{"compound": "Sr2Pd3ZnAl4", "space_group": "P-4m2", "method": "BEEF-vdW", "density of states within about 0.4 eV of the Fermi energy [states/eV per atom]": 0.549}
{"compound": "monoclinic Tl₂Fe₃S₄", "space_group": "C2/m", "system": "neutral iron-on-thallium antisite, 36-site supercell", "method": "r²SCAN", "density of states within about 0.4 eV of the Fermi energy [states/eV per atom]": 0.442, "spin polarization near EF [%]": -23.29, "net spin magnetisation per cell [Bohr magnetons]": 48.95, "max. atomic spin moment ms [Bohr magnetons]": 3.411}
{"compound": "tetragonal UPTe", "space_group": "I4/mmm", "method": "OFR2", "density of states within about 0.4 eV of the Fermi energy [states/eV per atom]": 1.369, "spin polarization near EF [%]": 66.63, "max. atomic spin moment ms [Bohr magnetons]": 1.744, "expt.": "ordered moment = 1.44 μB (for U, 4.2 K, neutron powder diffraction)"}
{"compound": "tetragonal TaRu₃Si₂", "space_group": "P4/mmm", "method": "HISS", "density of states within about 0.4 eV of the Fermi energy [states/eV per atom]": 0.374}
{"compound": "UO2", "space_group": "Fm-3m", "system": "Cl substituting for O, 1 in 16", "method": "r²SCAN", "remark": "doubtful: the cells may be in different spin or electronic states, so their differences needn't come from the stated change", "density of states within about 0.4 eV of the Fermi energy [states/eV per atom]": 0.643, "spin polarization near EF [%]": 99.89}
{"compound": "tetragonal CaPt₂Au₄", "space_group": "I4/mmm", "method": "WC", "density of states within about 0.4 eV of the Fermi energy [states/eV per atom]": 0.440}
{"compound": "Ta2Si", "space_group": "I4/mcm", "system": "Be substituting for Si, 25% Be", "method": "HSE06", "density of states within about 0.4 eV of the Fermi energy [states/eV per atom]": 0.358}
{"compound": "tetragonal Mg₂Pt₆B", "space_group": "P4/mmm", "method": "SCAN+rVV10", "density of states within about 0.4 eV of the Fermi energy [states/eV per atom]": 0.488}